Crystal; Symmetry; observed; Functional; Remark; ω_max(Γ) [1/cm]
black phosphorus; Cmce; highest zone-centre phonon 467 cm⁻¹ (orthorhombic A17 black phosphorus, Raman); HSE06+D3(BJ); without LO-TO splitting; 494